compound & symmetry & system & theory & remark & theoretical min. direct gap [eV] & experimental value \\
\hline
2H-CuYO$_{2}$ & - & - & HSE & - & 4.292 & - \\
HgCd$_{2}$S$_{3}$ & P3m1 & on the lattice of HgZn2S3 & LDA (VWN) & - & 0.451 & - \\
GaAlN$_{2}$ & P3m1 & +2% biaxial strain in the (11-20) plane, other dimensions held & GGA-PBEsol & - & 2.430 & - \\
LaOCl & P4/nmm & - & GW (G₀W₀@PBEsol) & - & 6.668 & - \\
antifluorite Mg$_{2}$Si & - & - & GW (G₀W₀@PBE) & - & 2.459 & smallest direct gap 2.17 eV \\
BN & F$\bar{4}$3m & at 12 GPa & r²SCAN & - & 9.725 & BN (hexagonal (h-BN), P63/mmc): smallest direct gap 6.4 eV (film, 300 K, photocurrent spectroscopy) \\
rutile SnO$_{2}$ & - & -0.75% biaxial strain in the (001) plane & LDA (VWN) & - & 0.874 & unstrained SnO2 (P42/mnm): band gap 3.3 eV (powder, diffuse-reflectance absorption edge) \\
fluorite-type SrCl2 & Fm-3m & -0.5% biaxial strain in the (110) plane & TASK & - & 7.768 & unstrained SrCl2 (Fm-3m): band gap 7.5 eV \\
GaAlSb$_{2}$ & P$\bar{4}$m2 & +2.4% biaxial strain in the (001) plane, other dimensions held & HSE06@PBE & - & 0.707 & - \\
B1 SrS & - & +1.2% biaxial strain in the (001) plane & PW91 & - & 2.930 & unstrained SrS (NaCl type, Fm-3m): smallest direct gap 4.83 eV (single crystal, 2 K, direct gap at X point) \\
rutile GeO$_{2}$ & - & - & HSE03 & - & 3.311 & band gap 4.68 eV (rutile) \\
2H-CuInO2 & P63/mmc & - & PBE0 & - & 3.383 & - \\
InAl$_{2}$Sb$_{3}$ & P3m1 & - & GW (G₀W₀@PBE) & - & 1.272 & - \\
K$_{2}$NiF$_{6}$ & Fm$\bar{3}$m & - & GGA-PBEsol & - & 1.740 & - \\
zinc-blende BeSe & F$\bar{4}$3m & -0.75% biaxial strain in the (001) plane & HSE06@PBE & - & 5.546 & unstrained BeSe (zincblende, F-43m): smallest direct gap 5.5 eV (direct gap at zone centre) \\
AlB$_{2}$N$_{3}$ & I$\bar{4}$m2 & -1% biaxial strain in the (100) plane & HSE06@PBE & - & 4.888 & - \\
TiSiC2 & R3m & - & HSEsol & - & 2.201 & - \\
macedonite (PbTiO$_{3}$) & - & -3% biaxial strain in the (001) plane, other dimensions held & LAK & doubtful: it relaxed to a cell whose proportions differ from the given one's by over 8% & 3.421 & - \\
GaAl2P2Sb & I-4m2 & on the lattice of GaAl2P2As & WC & - & 0.884 & - \\
CuGaSe$_{2}$ & I$\bar{4}$2d & on the lattice of CuGaS2 & mBJ & - & 1.921 & unstrained CuGaSe2 (chalcopyrite, I-42d): band gap 1.7 eV \\
fluorite CdF2 & Fm-3m & +2.4% biaxial strain in the (001) plane & GW (G₀W₀@PBE) & - & 5.849 & unstrained CdF2 (Fm-3m): smallest direct gap 8.7 eV \\
B$_{2}$NP & P$\bar{4}$m2 & -1.5% biaxial strain in the (001) plane, other dimensions held & PBE0@PBE & - & 2.748 & - \\
cubic Na$_{2}$MoO$_{4}$ & - & - & HSE06@PBE & - & 6.332 & optical gap 4.57 eV (absorption edge from [F(R)hv]^2 plot, UV-Vis diffuse reflectance) \\
ScYAl$_{2}$N$_{4}$ & P4mm & - & GGA-PBEsol & doubtful: the gap is so narrow that the bands may be crossed or inverted & 0.137 & - \\